Simulation summary

MoNa2O6Ti [R3, rhombohedral], (0001)-plane biaxial strain: -3%; DFT (LDA); electron effective mass m*: 0.87 m_0
wurtzite GaAs [P63mc]; r2SCAN+rVV10; volume per atom: 22.5 Å³/atom; vs experimental value: GaAs (F-43m): volume = 22.59 Å³/atom (diffraction)